Calculated properties

crystal, space group, case, experiment, method, remark, result
ZrAlC2, P4/mmm, -, -, revTPSS, -, enthalpy of formation -0.1 eV per atom
tetragonal intermetallic NbRh2Hg, I4/mmm, -, -, DFT (PBEsol), without LO-TO splitting, maximum zone-center phonon frequency (no LO-TO splitting) 189 cm-1
tetragonal hafnium titanium niobium nitride (HfTiNbN3), I4mm, -, -, DFT-LDA, doubtful: it includes the strain energy of another functional's geometry, enthalpy of formation -1.9 eV per atom
orthorhombic C3HfSi2, Pmm2, -, -, DFT (r2SCAN), -, conduction-band effective mass 0.37 m₀
tetragonal Al4NPSb2, P-4m2, -, -, PET-OMat-S (machine-learned potential), -, elastic stiffness coefficient c44 44.55 GPa; ν (Hill average) 0.287; polycrystalline longitudinal sound velocity 5.582 km s⁻¹; polycrystalline shear wave velocity 3.048 km s⁻¹; elastic Debye temperature θD 364.8 K
MgTe, R3m, -, MgTe (F-43m): band gap 3.6 eV, hybrid DFT (HSE06), -, calculated minimum direct band gap 3.279 eV
trigonal potassium indium selenide (KInSe2), P-3m1, -, -, DFT (r2SCAN), -, ε(0) 14
orthorhombic Mg2S3SeSn2, Pmm2, -, -, hybrid DFT (HSE06), -, calculated minimum direct band gap 0.813 eV
RbKPdBr4, Pmmm, +2.25% shear strain between [001] and [100], -, DFT (r2SCAN), -, ΔE vs. the undeformed cell 0.379 meV/atom; tangential stress 0.150 GPa
cubic intermetallic BaAg5, F-43m, -, -, hybrid DFT (HSE06), without LO-TO splitting, maximum zone-center phonon frequency (no LO-TO splitting) 179 cm-1
monoclinic CaGe3S4, Pm, "+2.4% biaxial strain in the (010) plane, other dimensions held", -, r²SCAN+rVV10, doubtful: this method may have relaxed the cell to another structure than the given one, lowest zone-center optical phonon frequency (negative if imaginary) 38.53 cm-1
monoclinic Al2Ga2Se5Te, Cm, -, -, rVV10, -, enthalpy of formation -0.6 eV per atom
SrMoO4, C2/c, -, SrMoO4 (I41/a): volume 14.59 Å³/atom (diffraction), DFT (r2SCAN), -, mean atomic volume 15 Å^3/atom
monoclinic Al2GaN2Sb, Cm, -, -, DFT (r2SCAN), -, mean distance d_avg of the 4 nearest atoms from the Sb site 2.694 Å
BaPtSe6, P-1, -, -, PBEsol+SOC, doubtful: it includes the strain energy of another functional's geometry, enthalpy of formation -0.5 eV per atom
trigonal Al3BrHg3I2S3, P31m, -, -, DFT (PBEsol), -, "reciprocal of the direction-averaged inverse hole effective mass 0.584 m₀; Voigt–Reuss–Hill shear modulus 9.89 GPa; modulus of elasticity (Hill average) 25.20 GPa; highest Γ-point phonon frequency of the simulation cell 471.7 cm-1; energy of mixing ΔE_mix (reference states: HgAlSBr and HgAlSI, both in space group P3m1) -5.142 meV/atom; ν (Hill average) 0.275"
monoclinic strontium calcium oxide (SrCaO4), P2/c, -, -, DFT-LDA, -, calculated minimum direct band gap 3.008 eV
orthorhombic niobium sulfide (NbS), Cmcm, -, -, optB86b-vdW, -, density of states N(E) averaged over approximately EF ± 0.4 eV 0.636 states/eV per atom
trigonal rubidium potassium zinc arsenide (RbKZn2As2), P-3m1, -, -, PET-OMat-S (machine-learned potential), -, elastic stiffness coefficient c44 13.08 GPa; ν (Hill average) 0.197; polycrystalline longitudinal sound velocity 3.890 km s⁻¹; polycrystalline shear wave velocity 2.390 km s⁻¹; elastic Debye temperature θD 257.1 K
rhombohedral S3Sb4SeTe2, R3m, +3.6% shear strain between [11-20] and [1-100], -, r²SCAN+D3(BJ), -, ΔE vs. the undeformed cell 2.771 meV/atom; tangential stress 0.893 GPa
rhombohedral Al3Ga2P2Sb3, R3m, -, -, DFT (r2SCAN), -, lowest zone-center optical phonon frequency (negative if imaginary) 38.56 cm-1; average lattice thermal conductivity at 300 K 24.26 W/(m K); lattice thermal conductivity perpendicular to the c axis at 300 K 28.20 W/(m K); Tr(κL)/3 at 300 K with zero isotopic mass variance 24.79 W/(m K)
B2 HfRh, -, -, -, DFT-LDA, -, density of states N(E) averaged over approximately EF ± 0.2 eV 0.909 states/eV per atom; mean magnitude of the group velocity on the Fermi surface 5.571 10⁵ m/s
Ag2VPO6, C2/m, at 6 GPa, -, DFT (PBEsol), -, "orientationally averaged electronic relative permittivity εr,∞ 5.626; static refractive index n(0) averaged over directions 2.372"
monoclinic Ag2LaSe6Sr2Y, Cm, on the lattice of Sr2YLuAg2Se6, -, DFT (PBEsol), -, average nearest-neighbour interatomic distance 2.779 Å; mean distance d_avg of the 6 nearest atoms from the La site 2.931 Å
rhombohedral B2CaO7Sc2, R32, at 2 GPa, -, HISS, -, mean atomic volume 15 Å^3/atom
ScZr3Ge2, P-4m2, -, -, MACE-MPA-0 (machine-learned potential), -, elastic stiffness coefficient c44 61.07 GPa; ν (Hill average) 0.239; polycrystalline longitudinal sound velocity 5.257 km s⁻¹; polycrystalline shear wave velocity 3.080 km s⁻¹; elastic Debye temperature θD 374.9 K
TaNbP2, Pmm2, "+1.5% biaxial strain in the (010) plane, other dimensions held", -, DFT (r2SCAN), -, lowest zone-center optical phonon frequency (negative if imaginary) 81.33 cm-1
trigonal Cd3S4Te2Zn3, P3m1, -, -, PET-OMat-S (machine-learned potential), -, Voigt–Reuss–Hill shear modulus 19.39 GPa; modulus of elasticity (Hill average) 51.47 GPa; elastic stiffness coefficient c11 77.41 GPa; elastic stiffness coefficient c12 38.88 GPa; elastic stiffness coefficient c13 31.00 GPa; elastic stiffness coefficient c33 90.32 GPa
tetragonal intermetallic VPdAl2, P4/mmm, -, -, DFT (r2SCAN), -, (ρλ)_ab 12.29 10⁻¹⁶ Ω m²; product of resistivity and electron mean free path along the c direction 10.43 10⁻¹⁶ Ω m²
Tl3FBr2, Immm, -, -, DFT-LDA, -, enthalpy of formation -1.2 eV per atom
orthorhombic intermetallic Ni5Al, Cmmm, -, -, PBEsol+SOC, -, density of states N(E) averaged over approximately EF ± 0.2 eV 1.175 states/eV per atom; largest local magnetic moment (spin contribution) 0.267 μ_B; maximum absolute site-resolved orbital moment m_orb 0.022 μ_B
rhombohedral rubidium rhenium chloride (RbReCl6), R-3, on the lattice of CsReCl6, -, DFT (r2SCAN), -, net magnetization 0.2 μB/atom